Calculated properties

When cubic Re3Si (Pm-3n) is calculated with PBEsol, the volume is 14.1 Å³ per atom.
When tetragonal Cu2HgSiSe4 (I-4) (-1.6% biaxial strain in the (001) plane) is calculated with MACE-MPA-0+D3(BJ) (machine-learned potential), the volume is 22.3 Å³ per atom.
We ran MACE-MPA-0+D3(BJ) (machine-learned potential) on Sr2BiTaO6 (I4/m) and found that its volume is 15.0 Å³ per atom.
We ran PET-MAD-S 1.6 (machine-learned potential) on rhombohedral Ti7CN6 (R-3m) (-3.6% uniaxial strain along [1-100]) and found that its volume is 9.5 Å³ per atom.
When Ti3AlC2 (P63/mmc) is calculated with PBE, the volume is 12.8 Å³ per atom.
We ran LDA on cubic ScNiAs (F-43m) and found that its volume is 15.4 Å³ per atom.
We ran PBE on hexagonal In2Bi (P6/mmm) and found that its volume is 29.9 Å³ per atom.
We ran rev-vdW-DF2 on rhombohedral FePTe3 (R-3) and found that its volume is 23.3 Å³ per atom.
When GaAlSb2 (P3m1) (+1.5% uniaxial strain along [1-100]) is calculated with LDA, the volume is 28.5 Å³ per atom.
When trigonal ordered YIn0.5Al0.5N2 (P3m1) is calculated with PET-OMat-S (machine-learned potential), the volume is 15.9 Å³ per atom.
When MgCoO2 (Cm) is calculated with rigid-ion Morse (force field), the volume is 12.0 Å³ per atom.
We ran MACE-MPA-0 (machine-learned potential) on cubic ordered Sn0.125Ge0.875 (P-43m) and found that its volume is 24.7 Å³ per atom.
We ran PBEsol on rhombohedral ordered In0.6Ga0.4P0.4As0.6 (R3m) (at 2 GPa) and found that its volume is 24.1 Å³ per atom.
We ran PBE on trigonal Sn2GeSe3 (P-3m1) and found that its volume is 25.9 Å³ per atom.
When orthorhombic Ca2SeSO6 (Pmn21) (+1.2% biaxial strain in the (001) plane) is calculated with PET-OMat-S+D3(BJ) (machine-learned potential), the volume is 14.3 Å³ per atom.
When trigonal HgTe (P3221) is calculated with optB88-vdW, the volume is 31.5 Å³ per atom. Experiment gives HgTe (F-43m) a volume of 33.50 Å³/atom (diffraction).
When orthorhombic NbMo (Cmmm) is calculated with PBEsol, the volume is 16.4 Å³ per atom.
When Mn2As (P4/nmm) is calculated with LDA, the volume is 12.2 Å³ per atom.
We ran Stillinger-Weber (force field) on Zn3HgTe4 (P63mc) and found that its volume is 29.6 Å³ per atom.
We ran AM05 on ideal β-cristobalite GeO2 (-2% biaxial strain in the (110) plane) and found that its volume is 21.1 Å³ per atom. Experiment gives unstrained GeO2 (P42/mnm) a volume of 9.26 Å³/atom (diffraction).
We ran PBE on Al2Cu (P-3m1) and found that its volume is 14.8 Å³ per atom. Experimentally, Al2Cu (I4/mcm) has a volume of 14.96 Å³/atom (diffraction).
When 1T-SnS2 is calculated with PBE+D3, the volume is 23.2 Å³ per atom.
We ran PBE on tetragonal LaAgPbSb (P4/nmm) (+4.5% biaxial strain in the (110) plane) and found that its volume is 29.1 Å³ per atom.
We ran PET-OMat-S+D3(BJ) (machine-learned potential) on InGa4AlAs6 (R3) and found that its volume is 23.8 Å³ per atom.